Computed values

Li7Mn2Fe7O16 (lithium manganese iron oxide) (space group P1, No. 1) by DFT (r2SCAN) -> average volume per atom 11.2 Å3/atom
Ta4SnTe (tantalum tin telluride) (space group Pmma, No. 51) by DFT-PBE -> average volume per atom 20.5 Å3/atom
Cs5AuTe2 (cesium gold telluride) (space group C2/c, No. 15) by DFT-PBE -> average volume per atom 64.9 Å3/atom
C2MgO6Sr (space group R-3, No. 148) by hybrid DFT (HSE06) -> average volume per atom 11.6 Å3/atom
K2AgVSe4 (potassium silver vanadium selenide) (space group Fddd, No. 70) by r²SCAN+rVV10 -> average volume per atom 42.2 Å3/atom
RbKO (rubidium potassium oxide) (space group Pnma, No. 62) by DFT (r2SCAN) -> average volume per atom 21.3 Å3/atom
TlFeS2 (thallium iron sulfide) (space group C2/m, No. 12) by DFT (r2SCAN) -> average volume per atom 24.5 Å3/atom [experimental value: volume = 23.69 Å³/atom (diffraction)]
Cs4C5O11(CO3) (space group P1) by DFT (r2SCAN) -> average volume per atom 19.6 Å3/atom